{"formula": "c-BN", "xc": "PBE", "volume [Å³ per atom]": 6, "experiment": "volume = 5.91 Å³/atom (diffraction)"}
{"formula": "RbKPdSb2", "sg": "Cmcm", "xc": "r2SCAN+rVV10", "volume [Å³ per atom]": 33}
{"formula": "monoclinic Li4Mn5O10", "sg": "C2/m, no. 12", "xc": "r2SCAN+U", "volume [Å³ per atom]": 9}
{"formula": "tetragonal Rh2NbSn", "sg": "I4/mmm, no. 139", "xc": "PBE", "volume [Å³ per atom]": 16}
{"formula": "SbBr4Cl", "sg": "P-1", "xc": "r2SCAN+D4", "volume [Å³ per atom]": 35}
{"formula": "hexagonal Dy5Tl3", "sg": "P6_3/mcm, no. 193", "xc": "PBE", "volume [Å³ per atom]": 29}
{"formula": "B-Ta2O5", "xc": "r²SCAN", "volume [Å³ per atom]": 12, "experiment": "Ta2O5 (Pmmm): volume = 12.73 Å³/atom (diffraction)"}
{"formula": "Na2BeF4", "sg": "P-3m1", "xc": "r²SCAN", "volume [Å³ per atom]": 12, "experiment": "Na2BeF4 (P21/c): volume = 12.51 Å³/atom (diffraction)"}